Simulation summary

compound  space group  system  method  remark  result  observed
orthorhombic Ca$_2$SrSSe$_2$  Immm  (001)-plane biaxial strain: -1.2%  HSE  -  frequency of the lowest Γ-point optical mode (negative values denote imaginary frequencies) 112.2 1/cm  -
hexagonal PbCuY$_3$S$_7$  P6$_3$  -  GGA-PBEsol  -  elastic stiffness c13 48.36 GPa; elastic stiffness c33 63.21 GPa; elastic stiffness c44 29.86 GPa; polycrystalline Poisson's ratio ν (Hill average) 0.304; polycrystalline longitudinal sound velocity 4.416 km s⁻¹; transverse wave speed c$_T$ in a polycrystalline solid 2.342 km s⁻¹  -
tetragonal AlB$_2$P$_2$As  I$\bar{4}$m2  (001)-plane biaxial strain: -1%  AM05  -  mean atomic volume 14.8 Å³ per atom  -
Pt4AsP6N  P1  -  r²SCAN  -  formation energy from the elements -0.54 eV per atom  -
cubic Ca$_3$BaTe$_4$  Pm$\bar{3}$m  -  GGA-PBEsol  -  low-frequency dielectric constant 16.1  -
orthorhombic GaAlSrPo$_4$  I222  -  GGA-PBEsol  -  formation energy from the elements -0.52 eV per atom  -
tetragonal SnHgCu$_2$Te$_4$  I$\bar{4}$2m  (001)-plane biaxial strain: +2.25%  HSE  -  calculated E$_g$^dir 0.324 eV; total energy per atom referenced to zero strain 5.647 meV/atom; average in-plane stress (σ$_{xx}$ + σ$_{yy}$)/2 (tensile > 0) 1.276 GPa  -
NbSiAs  P4/nmm  -  LDA  -  mean atomic volume 15.6 Å³ per atom  volume 16.04 Å³/atom (diffraction)
monoclinic ZrSrP$_2$O$_8$  C2/m  -  r²SCAN  without LO-TO splitting  highest-frequency Γ mode without LO–TO splitting 1205 1/cm  -
monoclinic SnIn$_2$I$_4$  C2/m  0.5 GPa  HSE  -  mean atomic volume 39.8 Å³ per atom  -
tetragonal Ir$_2$LaB$_2$C  I4/mmm  -  PET-MAD-S 1.6 (machine-learned potential)  -  formation energy from the elements -0.67 eV per atom  -
orthorhombic CdSrBaAs$_2$  Cmc2$_1$  (001)-plane biaxial strain: -3%  HSEsol  -  calculated E$_g$^dir 1.153 eV; total energy per atom referenced to zero strain 16.30 meV/atom; average in-plane stress (σ$_{xx}$ + σ$_{yy}$)/2 (tensile > 0) -3.020 GPa  -